Calculations on CoF7In (Pnma) with r²SCAN+U+rVV10 yield an average volume per atom of 13 Å³ per atom. With r²SCAN, we obtain for Al4GeHfSb (Pmm2) a crystal density of 5.32 g/cm3, an energy above the lowest-energy combination of other phases of 196 meV atom⁻¹, an E_coh per atom of 4.01 eV/atom and a DOS at the Fermi level of 0.26 per eV per atom. With r²SCAN+U, we obtain for Mg2Mn2O5V (Immm) a crystal density of 4.74 g/cm3. With r²SCAN, we obtain for BaMnN3Ta (Fddd) a ΔH_f of -1.1 eV/atom. Calculations on LiScRhSb (F-43m) with r²SCAN yield a bulk modulus of 117 GPa. Calculations on ordered Zr0.5Ti0.5CrGe (P21/m) with r²SCAN yield a calculated VBM–CBM gap of 0.0 eV. Calculations on Si2SnZr6 (P21/m) with r²SCAN (remark: the magnetic order is undecided) yield a net magnetization of 0.0 μ_B/atom. With r²SCAN, we obtain for MgMnN2 (I-4) a crystal density of 3.85 g/cm3, an E_coh per atom of 4.23 eV/atom and a DOS at the Fermi level of 0.304 per eV per atom. Calculations on Sn2O (C222) with r²SCAN+rVV10 yield a ΔH_f of -0.8 eV/atom. With r²SCAN, we obtain for AlZr3N5 (Amm2) a crystal density of 5.59 g/cm3, an energy above the lowest-energy combination of other phases of 74 meV atom⁻¹, an E_coh per atom of 6.65 eV/atom and a DOS at the Fermi level of 0.12 per eV per atom. With r²SCAN+D4, we obtain for Bi2GeSe4 (R-3m) an average volume per atom of 27 Å³ per atom. With r²SCAN, we obtain for MgSiO3 (R32) an ion-clamped dielectric constant (r²SCAN) of 3.08. In experiments on MgSiO3 (Pbca), the electronic permittivity is 2.69 (along b, 60 K, polarised infrared reflectance). Calculations on the (114) FeMn3 surface (Immm) with r²SCAN yield an E_surf of 2.2 J m⁻². With HSE, we obtain for CuHK2Mn2S4 (Cm) a calculated minimum direct band gap of 3.39 eV. Calculations on the (331) L21 Co2FeGa surface with r²SCAN yield an E_vac − E_F of 4.4 eV. Calculations on SrCoSc2S6 (P63/mcm) with r²SCAN yield an average volume per atom of 24 Å³ per atom.